Simulation summary

[r2SCAN+rVV10] C12H12CoN8 [P2_1/c]: bulk over shear modulus = 2.17, longitudinal sound speed = 4.86 km/s, transverse sound speed = 2.60 km/s, mean sound speed = 2.90 km/s, Debye temperature = 414 K, minimum lattice thermal conductivity = 1.3 W/(m K)
[r2SCAN+rVV10] C15H16F3NO4 [P-1]: volume = 9.2 Å³ per atom
[DFT (r2SCAN)] DyNi4Au [F-43m]: reflectance (450 nm) = 57 %, reflectance (550 nm) = 65 %, reflectance (633 nm) = 66 %, reflectance (650 nm) = 65 %
[DFT (r2SCAN)] La2Ni2Ag [Cmmm]: volume = 22.0 Å³ per atom
[r2SCAN+rVV10] YAuSnSeS2 [Cmcm]: distance to the next valence band = 0.43 eV
[DFT (r2SCAN)] Bi2MnRhO8 [Cmmm]: states at Fermi level with spin-orbit coupling = 0.22 per eV per atom
[r2SCAN+rVV10] Mg2Te3 [C2/c]: formation energy = -0.76 eV per atom
[DFT (r2SCAN)] CuAu14Sb [Amm2]: plasma frequency = 5.62 eV, rms Fermi velocity = 8.43 ×10⁵ m/s, resistivity times mean free path = 14.0 ×10⁻¹⁶ Ω m², lowest plasma frequency = 5.55 eV, highest plasma frequency = 5.68 eV, resistivity times mean free path along best axis = 13.3 ×10⁻¹⁶ Ω m²
[DFT (r2SCAN)] TiMn2As4 [C2/m]: nearest neighbours (Mn–As) = 2.46 Å, nearest neighbours (Ti–As) = 2.57 Å
[DFT (r2SCAN)] HfTi4In3 [P4/mmm]: electrons per atom (filled shells, In 5p) = 2.5, band centre from the Fermi level (filled shells, In 5p) = -2.88 eV
[DFT (r2SCAN)] Ba2Ni3Al9 [C2/c]: nearest neighbours (Ni–Al) = 2.54 Å, nearest neighbours (Ba–Al) = 3.09 Å
[DFT (r2SCAN)] Ni3InSn5 [C2/m]: electrons per atom (filled shells, Sn 5s) = 1.6, band centre from the Fermi level (filled shells, Sn 5s) = -7.33 eV, electrons per atom (filled shells, Sn 5p) = 2.5, band centre from the Fermi level (filled shells, Sn 5p) = -3.21 eV
[r2SCAN+rVV10] CsPbCuS2 [P2/c]: mean Bader basin volume (Cs) = 39.6 Å³, mean Bader basin volume (Pb) = 27.5 Å³, mean Bader basin volume (Cu) = 17.5 Å³, mean Bader basin volume (S) = 33.8 Å³
[r2SCAN+rVV10] C4H6O2S4 [P-1]: volume = 12.6 Å³ per atom; vs expt.: volume = 13.15 Å³/atom (123 K, diffraction)
[DFT (r2SCAN)] Mg3Ag2Al4 [C2/m]: reflectance (450 nm) = 76 %, reflectance (550 nm) = 72 %, reflectance (633 nm) = 74 %, reflectance (650 nm) = 75 %
[DFT (r2SCAN)] Y2NiAs2 [P6_3/mmc]: colour CIELAB (L*) = 70, colour CIELAB (a*) = 0.00, colour CIELAB (b*) = 5, colour CIELAB (C*) = 5
[r2SCAN + spin-orbit coupling] CaSiF6·2H2O [P2_1/c]: valence spin splitting = 0.00 meV, valence spin splitting coefficient α = 0.00 eV Å, conduction spin splitting = 0.00 meV, conduction spin splitting coefficient α = 0.00 eV Å
[DFT (r2SCAN)] MgAu7Al2 [I4/mmm]: states at Fermi level with spin-orbit coupling = 0.29 per eV per atom
[DFT (r2SCAN)] α-ThSi2-type lanthanum digermanide [I4_1/amd]: elastic constant (C11) = 88.3 GPa, elastic constant (C12) = 56.0 GPa, elastic constant (C13) = 61.5 GPa, elastic constant (C33) = 93.6 GPa, elastic constant (C44) = 11.5 GPa, elastic constant (C66) = 40.7 GPa
[r2SCAN+rVV10] In5Se5Br [Pmn21]: electron density of states mass = 1.3 m_e, effective density of conduction states at 300 K = 3.6e+19 per cm³, distance to the next conduction band = 0.00 eV, hole mass = 0.79 m_e, hole density of states mass = 1.2 m_e, effective density of valence states at 300 K = 3.3e+19 per cm³
[r2SCAN+rVV10] Ba2RhPt [R3m]: volume = 36.3 Å³ per atom
[DFT (r2SCAN)] ThCoC2 [Amm2]: states at the Fermi level = 0.48 per eV per atom
[DFT (r2SCAN)] CsRb2CrH6 [Fm-3m]: energy above hull = 35 meV/atom, cohesive energy = 2.22 eV/atom, density = 3.24 g/cm³
[r2SCAN + spin-orbit coupling] C5H4MnN2O5 [P2_1]: magnetic anisotropy constant = 0.019 MJ/m³, magnetic anisotropy energy = 0.020 meV per magnetic atom
[DFT (r2SCAN)] Ca6PN2Br3 [C2/m]: nearest neighbours (Ca–N) = 2.49 Å, nearest neighbours (Ca–P) = 2.76 Å, nearest neighbours (Ca–Br) = 2.99 Å
[r2SCAN+rVV10] CsNa3Pb4Cl12 [Im-3]: energy above hull = 69 meV/atom, cohesive energy = 3.31 eV/atom, density = 3.99 g/cm³, formation energy with spin-orbit coupling = -1.635 eV/atom
[DFT (r2SCAN)] CaScZn10 [Pmmm]: volume = 16.3 Å³ per atom
[DFT (r2SCAN)] CaLaAl2Si2 [P-3m1]: resistivity times mean free path along worst axis = 28.6 ×10⁻¹⁶ Ω m²
[r2SCAN+rVV10] C13H14Br2Ti [C2/c]: elastic constant (C11) = 18.4 GPa, elastic constant (C12) = 9.0 GPa, elastic constant (C13) = 7.0 GPa, elastic constant (C22) = 15.2 GPa, elastic constant (C23) = 10.3 GPa, elastic constant (C33) = 21.2 GPa
[hybrid DFT (HSE06)] C16H19BrO3 [P-1]: theoretical least direct gap = 4.48 eV, theoretical band gap with spin-orbit coupling = 4.48 eV
[DFT (r2SCAN)] GdMgAu [P-62m]: magnetic moment = 0.00 μB per atom
[DFT (r2SCAN)] Ti2Nb5Rh [Pbam]: width of hyperbolic range = 0.00 eV, mean interband ε2 from 800 to 2500 nm = 58